Calculated properties

At the DFT (PBEsol) level, CsK2I3 (P-3m1) shows an elastic Debye temperature of 114.9 K.
At the HSE06 hybrid DFT level, rhombohedral La2Rh (R-3m) shows an elastic Debye temperature of 152.5 K.
According to DFT (PBEsol), Ca2TlIO6 (R3) has an elastic Debye temperature of 314.4 K.
At the PBEsol+D3 level, rhombohedral CsKBrI (R3m) shows an elastic Debye temperature of 135.3 K.
According to DFT (PBEsol), rhombohedral SrNiAuCd (R3m) has an elastic Debye temperature of 193.8 K.
At the DFT (PBEsol) level, tetragonal TaCo2Cu (P4/mmm) shows an elastic Debye temperature of 445.8 K.
According to DFT (PBEsol), orthorhombic Ag2GeTe3 (Imm2) has an elastic Debye temperature of 160.8 K.
According to DFT (PBEsol), monoclinic Mg2LiAlSe4 (Cm) has an elastic Debye temperature of 241.2 K.
According to DFT (PBEsol), tetragonal Ba2SeH2 (I4/mmm) has an elastic Debye temperature of 222.3 K.
According to DFT (PBEsol), tetragonal AcZn2PN4 (I-42m) has an elastic Debye temperature of 449.3 K.
According to DFT (PBEsol), orthorhombic FeAs2 (Pnnm) (at 4 GPa) has an elastic Debye temperature of 548.3 K. In the lab, FeAs2 (Pnnm) at ambient pressure shows a Debye temperature of 510 K (single crystal, calorimetric, specific heat).
At the rVV10 level, tetragonal Ag2Bi2O2SSe (P4mm) shows an elastic Debye temperature of 219.1 K.